DFT results

r2SCAN gives MgIrIn (P4_2/mmc) a V/N of 20 Å3/atom.

r2SCAN gives Sc4Rh3Ir (I4/mmm) a V/N of 17 Å3/atom.

r2SCAN gives CsHf6O2(CN2)3F15 (P3m1) a V/N of 16 Å3/atom.

PBEsol predicts that Li2LaScCd2Sb4 (P-3m1) has a V/N of 26 Å3/atom.

r2SCAN+D4 predicts that ZrPo2Te3 (Cmcm) has a V/N of 36 Å3/atom.

HSE06 predicts that MgSeO4 (Cmcm) has a V/N of 12 Å3/atom.

r2SCAN+rVV10 predicts that BaCd4Se2S3 (P-4m2) has a V/N of 27 Å3/atom.

r2SCAN gives Ca3Mg6SnGeSi3 (P6_3) a V/N of 23 Å3/atom.

r2SCAN gives Nb2MoSe (P4/nmm) a V/N of 19 Å3/atom.

HSE06 gives ordered Ga0.2Al0.8As (Cmc2_1) a V/N of 23 Å3/atom.

r2SCAN gives YTaRu2Os2Sn2 (P-4m2) a V/N of 17 Å3/atom.

HSE06 predicts that beta-Ge3N4 (P63/m) has a V/N of 12 Å3/atom.

r2SCAN+U predicts that NaVO3 (Amm2) has a V/N of 11 Å3/atom. Experiment gives NaVO3 (Cc) a volume of 13.74 Å³/atom (diffraction).

PBEsol predicts that Mg2Ni3Cd3 (P4/mmm) has a V/N of 16 Å3/atom.

r2SCAN+rVV10 gives K2HfReO6 (R-3m) a V/N of 14 Å3/atom.

r2SCAN gives Na4F (R-3m) a V/N of 26 Å3/atom.